We ran r2SCAN meta-GGA on Ac₂InN₃ [Pnma] and found that its density is 9.41 g/cm³, its energy above competing phases is -46 meV/atom and its cohesive energy is 4.91 eV/atom.
We ran r2SCAN meta-GGA on Sr₃Ni₂O₆ [I4/mmm] and found that its volume is 13.1 Å³ per atom.
We ran HSE06+D3 on Sb₂Se₃ [Pnma] and found that its volume is 25.6 Å³ per atom. As measured, Sb2Se3 (Pnma) has a volume of 27.09 Å³/atom (diffraction).
We ran r2SCAN+U on CrO₂ [Cmcm] and found that its density is 4.17 g/cm³ and its energy above competing phases is 119 meV/atom. In the lab, CrO2 (P42/mnm) shows a density of 4.9 g/cm³.
We ran the bands' velocities (r2SCAN, with PBEsol's spin-orbit correction) on BiHf₄S₃ [P-6m2] (spin-orbit: if heavy) and found that its plasma energy in r2SCAN is 2.76 eV.
We ran r2SCAN meta-GGA on Ba₂HfSi₂O₈ [P-3] and found that its energy of formation is -3.33 eV per atom.
We ran HSE06, on the structure from r2SCAN+rVV10, of the electrons alone, at long wavelengths on galena (PbS) [Fm-3m] and found that its birefringence in HSE06 is 0.000 and its refractive index in HSE06 is 3.647. As measured, it has a refractive index of 4.01 (at 10000 nm).
When monoclinic LiVO₃ is calculated with DD-r2SCANH, the computed band gap is 5.90 eV. In the lab, it shows a band gap of 3.1 eV (powder, 295 K, diffuse reflectance).